{"formula": "GeZr2O6", "sg": "C222", "xc": "MACE-MPA-0 (machine-learned potential)", "V/N [Å3/atom]": 23}
{"formula": "Mo2S3Se", "sg": "P21/m", "xc": "LDA", "V/N [Å3/atom]": 18}
{"formula": "vacancy-ordered double perovskite cesium hexaiodohafnate", "case": "+3% biaxial strain in the (110) plane", "xc": "PBEsol", "V/N [Å3/atom]": 44, "measured": "unstrained Cs2HfI6 (Fm-3m): volume 43.46 Å³/atom (diffraction)"}
{"formula": "MnP-type IrSi", "sg": "Pnma", "case": "at 10 GPa", "xc": "MACE-MPA-0 (machine-learned potential)", "V/N [Å3/atom]": 14, "measured": "IrSi (Pnma) at ambient pressure: volume 13.99 Å³/atom (diffraction)"}
{"formula": "NbW2MoSe8", "sg": "Pmm2, #25", "case": "-1.5% uniaxial strain along [001]", "xc": "GFN1-xTB (tight binding)", "V/N [Å3/atom]": 18}
{"formula": "Ti2VCu3", "sg": "P3m1, #156", "xc": "r2SCAN", "V/N [Å3/atom]": 14}
{"formula": "SbVSe4", "sg": "P6_3/mmc, #194", "case": "-3.6% biaxial strain in the (0001) plane", "xc": "PBE+D3(BJ)", "V/N [Å3/atom]": 21}
{"formula": "CuPt-ordered InGaSb2", "sg": "R3m", "case": "-0.8% biaxial strain in the (0001) plane", "xc": "PBE", "V/N [Å3/atom]": 33}